How well do first-principles methods describe K2MoO4 (C2/m)?

Density: calculated: DFT-HSE06 3.03 g/cm³; DFT-PBE 2.95 g/cm³; r²SCAN+rVV10 3.21 g/cm³; DFT-r2SCAN 3.12 g/cm³ | measured: 3.105 g/cm³ (monoclinic, X-ray powder diffraction)
Volume: calculated: PET-MAD-S 1.6 (machine-learned potential) 18.08 Å³/atom; DFT-PBE 19.13 Å³/atom; r²SCAN+rVV10 17.58 Å³/atom; DFT-HSE06 18.62 Å³/atom; DFT-r2SCAN 18.08 Å³/atom; PET-OMAD-S (machine-learned potential) 17.99 Å³/atom; DFT-PBEsol 17.98 Å³/atom | measured: 18.21 Å³/atom (diffraction)
Static dielectric constant: calculated: DFT-r2SCAN 7.2; DFT-HSE06 8.8; r²SCAN+rVV10 6.5 | measured: 6.37 (at room temperature, by microwave dielectric resonance, on a polycrystal)
Formation energy: calculated: DFT-PBE -2.14 eV/atom; r²SCAN+rVV10 -2.303 eV/atom; DFT-HSE06 -2.115 eV/atom; DFT-r2SCAN -2.282 eV/atom | measured: -1498 kJ/mol, or -2.218 eV/atom (formation enthalpy, 298.15 K); -1498.7 kJ/mol, or -2.219 eV/atom (formation enthalpy, 298 K); -1499 kJ/mol, or -2.219 eV/atom (formation enthalpy, monoclinic)